Computed values

compound & space group & system & theory & remark & result & experiment \\
\hline
MoTe$_{2}$ & - & ultrathin sheet & HSE06 & - & ionization energy 5.22 eV & - \\
ordered Ge$_{1.5}$Si$_{1.5}$N$_{4}$ & #5 & (010) plane strained biaxially by -2.4% & PBE0@PBE & - & calculated smallest direct gap 5.236 eV & - \\
β-Si$_{3}$N$_{4}$ & - & - & mBJ & - & calculated smallest direct gap 5.821 eV & Si3N4 (c (cubic), Fd-3m): band gap = 4.8 eV \\
InAlAsBi & #156 & - & LDA & - & energy of formation -0.07 eV/atom & - \\
rutile MnF$_{2}$ & #136 & - & GGA-PBEsol & not the ground state & largest spin moment on one atom 4.479 μB & ordered moment = 5 μB (rutile, for Mn) \\
Pd$_{7}$Gd$_{2}$P$_{4}$ & #31 & - & PBE+U & - & volume 16.9 Å³/atom & - \\
LuGa2AlO6 & R3 & - & GGA-PBE & - & hole mass (harmonic mean over directions) 1.955 m_e & - \\
Mo$_{2}$Nb$_{2}$Se$_{5}$Te$_{3}$ & #6 & -1.6% uniaxial deformation along [001] & PBE+D3(BJ) & - & density of states within about 0.4 eV of the Fermi level 0.418 states/eV per atom; energy relative to the unstrained cell 0.753 meV/atom; uniaxial stress, positive in tension -0.773 GPa & - \\
Fe7Co & Pmmm & - & GGA-PBEsol & doubtful & calculated band gap 0.00 eV & - \\
Mn3Pt12Al & P-6m2 & - & GGA-PBE & - & largest spin moment on one atom 3.750 μB & - \\
Hf4ZrC4O & R3m & +1.6% uniaxial strain along [1-100] & GGA-PBE & - & lattice constant a 3.330 Å; lattice constant c 39.99 Å; density 11.38 g/cm³; mean distance to the nearest neighbour 2.283 Å; shortest distance from Hf to its first shell of neighbours 2.231 Å; longest distance from Hf to its first shell of neighbours 2.413 Å & - \\
Nb$_{2}$TaP$_{3}$ & #164 & - & LAK & doubtful: it includes the strain energy of another functional's geometry & energy of formation -0.54 eV/atom & - \\
rhombohedral Al$_{4}$C$_{3}$ & #166 & - & MACE-MPA-0 (machine-learned potential) & - & volume 11.6 Å³/atom & volume = 11.42 Å³/atom (diffraction) \\
CdBa$_{2}$HgO$_{4}$ & #123 & - & RPBE & - & density of states within about 0.2 eV of the Fermi level 0.100 states/eV per atom & - \\
RuTiLa$_{2}$O$_{6}$ & #123 & - & r²SCAN+rVV10 & doubtful: it includes the strain energy of another functional's geometry & energy of formation -3.02 eV/atom & - \\
In5PAs2Sb2 & Cm & -1.2% biaxial strain in the (010) plane & GGA-PBEsol & - & longest distance from As to its first shell of neighbours 2.655 Å; strain normal to the (010) plane 0.869 % & - \\
Ti$_{2}$ScKO$_{6}$ & #121 & - & PBE0 & - & calculated band gap 4.25 eV & - \\
Cu4In & P-6m2 & - & GGA-PBEsol & - & volume 13.7 Å³/atom & - \\
CeN$_{2}$ & #225 & P = 6 GPa & PET-OMat-S (machine-learned potential) & - & volume 13.5 Å³/atom & - \\
NbGeO4 & Cmmm & - & MACE-MPA-0 (machine-learned potential) & - & lowest optical phonon at the zone centre (negative if imaginary) 120.0 cm⁻¹ & - \\
TaAl & P4/mmm & - & LDA & - & volume 16.0 Å³/atom & - \\
Cu$_{3}$LaBa$_{2}$O$_{7}$ & #47 & (001) plane strained biaxially by +2% & GGA-PBEsol & - & longest distance from Cu to its first shell of neighbours 2.096 Å; strain normal to the (001) plane -1.615 % & - \\
AlRbH$_{4}$ & #119 & - & vdW-DF2 & doubtful: it includes the strain energy of another functional's geometry & energy of formation -0.46 eV/atom & - \\
ordered Cd$_{0.5}$Zn$_{0.5}$Br$_{2}$ & - & ultrathin sheet, lattice fixed to that of CdZnCl$_{4}$ & HSE06 & - & calculated band gap 4.69 eV & - \\
CrBaSb$_{2}$ & #139 & - & GGA-PBE & - & volume 30.3 Å³/atom & - \\
monoclinic ZrTaTi2Ge2Si6 & C2 & - & PET-OMat-S (machine-learned potential) & - & energy of formation -0.47 eV/atom & - \\
Sn$_{3}$Mg$_{2}$O$_{5}$ & #160 & - & SevenNet-0+D3(BJ) (machine-learned potential) & - & lowest optical phonon at the zone centre (negative if imaginary) -30.73 cm⁻¹ & - \\
In2GaAlO6 & Cm & +1.2% uniaxial strain along [100] & MACE-MPA-0 (machine-learned potential) & - & energy relative to the unstrained cell 0.500 meV/atom; uniaxial stress, positive in tension 1.106 GPa & - \\
GaSc$_{3}$C & #221 & - & GGA-PBEsol & - & shear modulus (Hill average) 91.13 GPa; Young's modulus (Hill average) 213.5 GPa; elastic constant C11 249.4 GPa; elastic constant C12 37.73 GPa; elastic constant C44 82.46 GPa; Poisson's ratio (Hill average) 0.171 & - \\
V$_{2}$Hf$_{2}$GeSi & #99 & - & SevenNet-l3i5 (machine-learned potential) & - & volume 16.3 Å³/atom & - \\
ScY$_{3}$O$_{6}$ & #156 & - & GGA-PBE & - & calculated band gap 3.58 eV & - \\
SnO$_{2}$ & #227 & - & GGA-PBEsol & - & mean electron mass 0.32 m_e & SnO2 (P42/mnm): electron mass = 0.3 m_e (density-of-states) \\